| formula | symmetry | system | method | remark | result | experimental value |
|---|---|---|---|---|---|---|
| tetragonal CuZr2 | - | - | r²SCAN | - | volume 19.3 A^3/atom | volume = 19.33 Å³/atom (diffraction) |
| ZrTiGe2O8 | Immm | aluminum-for-germanium substitution, sublattice concentration 1/6 | GGA-PBE | doubtful | substitutional energy -1.92 eV | - |
| Sc2AlN3 | Immm | - | GGA-PBEsol | - | volume 10.3 A^3/atom | - |
| 2H-aluminum phosphide (10-10) | - | film thickness 13.4 Å | MS2 | - | electron affinity 3.79 eV | - |